RbTiBr3 (P63/mmc): calculated and measured properties

Lattice constant c
- expt.: 6.316 Å (experimental cell quoted from ICSD 154257)
- calculated, PBEsol: 5.776 Å

Lattice constant a
- expt.: 7.527 Å (experimental cell quoted from ICSD 154257)
- calculated, PBEsol: 7.562 Å